Calculated properties

r2SCAN+SOC run on Pd₇Zn (I4/mmm) finished: density of states within about 0.2 eV of the Fermi level = 1.204 states/eV per atom
PBEsol run on MgAgSb (P63mc) finished: density of states within about 0.2 eV of the Fermi level = 0.161 states/eV per atom, shear modulus (Hill average) = 14.63 GPa, Young's modulus (Hill average) = 40.86 GPa, elastic constant C11 = 92.36 GPa, elastic constant C12 = 78.03 GPa, elastic constant C13 = 37.96 GPa [measured: MgAgSb (I-4c2): Young's modulus 55 GPa (polycrystal, nanostructure, indentation)]
PBEsol run on Zr₂P₂S (I4/mmm) finished: density of states within about 0.2 eV of the Fermi level = 0.230 states/eV per atom
mBEEF run on MoAl2Cu (Pmmm), on the lattice of MoPt2Cu finished: density of states within about 0.2 eV of the Fermi level = 0.589 states/eV per atom, mean Fermi velocity = 4.620 10⁵ m/s
vdW-DF-cx run on LaAu₄ (I4/mmm) finished: density of states within about 0.2 eV of the Fermi level = 0.345 states/eV per atom
LDA run on WTi₂S₅Te (P3m1) finished: density of states within about 0.2 eV of the Fermi level = 0.714 states/eV per atom, spin polarisation near the Fermi level = 6.13 %, largest spin moment on one atom = 0.092 μB
r2SCAN+SOC run on WTa3 (Cmmm) finished: density of states within about 0.2 eV of the Fermi level = 1.028 states/eV per atom, mean Fermi velocity = 4.929 10⁵ m/s
optB88-vdW run on SrZn₂AgGa (I4mm) finished: density of states within about 0.2 eV of the Fermi level = 0.493 states/eV per atom